AsSeCl (space group No. 11) by HSEsol => E_onset (α = 10 μm⁻¹) 2.454 eV, optical reflectance for 589 nm light 34.66 %, n(589 nm) 3.853, imaginary refractive index (589 nm) 0.193, n(193 nm) 0.615, imaginary refractive index (193 nm) 2.198
TiRh7 (space group No. 225), (110) in-plane biaxial strain of -2% by r2SCAN => crystal density 11.87 g/cm3, average nearest-neighbour interatomic distance 2.639 Å, minimum distance from Ti to its nearest neighbors 2.639 Å, longest Ti bond length in the first coordination shell 2.729 Å, out-of-plane strain ε⊥ for the (110) orientation 1.325 %
ZrMnGe (space group No. 139), uniaxial strain ε = +1.5% along [001] by LDA => density of electronic states g(E) within roughly 0.2 eV on either side of the Fermi level 0.848 states/eV per atom, degree of spin polarisation around EF 36.16 %, largest local magnetic moment (spin contribution) 1.373 μB
Co6PtNi (space group No. 25) by SCAN => net magnetic moment μ 1.50 Bohr magnetons per atom
LaTlS2 (space group No. 74) by r2SCAN => V/N 28.4 Å^3/atom
Se (space group R-3m), at 1.5 GPa by r2SCAN+D3(BJ) => V/N 24.6 Å^3/atom [measured: Se (P21/c) at ambient pressure: volume = 28.47 Å³/atom (173 K, diffraction)]
SrMg2Te3 (space group No. 164) by HSE06 => theoretical Eg^dir 2.377 eV, median energy of optical excitations 5.200 eV
CrCu3 (space group No. 139) by PBEsol => density of electronic states g(E) within roughly 0.4 eV on either side of the Fermi level 0.381 states/eV per atom, largest local magnetic moment (spin contribution) 3.106 μB, magnetocrystalline anisotropy per atom (positive favours an easy axis over an easy plane) -0.013 meV per atom, MAE density (easy axis if positive) -0.172 MJ/m³, orbital magnetic moment of the most magnetic element -0.013 μB, G_VRH 67.84 GPa
As2S3 (space group No. 11) by HSE06+D3(BJ) => theoretical band gap 1.15 eV [measured: As2S3 (amorphous): optical gap = 2.39 eV (298 K, approximate)]
ZrSnS2Se2 (space group No. 8) by r2SCAN => V/N 25.6 Å^3/atom
MoRuCoAl9 (space group R3) by SOGGA => net magnetic moment μ 0.10 Bohr magnetons per atom
TaAgGa2 (space group No. 123), using the TaCuGa2 cell parameters by PET-OMat-S (machine-learned potential) => G_VRH 90.30 GPa, E_Hill 237.9 GPa, elastic stiffness coefficient c11 313.8 GPa, elastic stiffness coefficient c12 205.2 GPa, elastic stiffness coefficient c13 150.7 GPa, elastic stiffness coefficient c33 317.7 GPa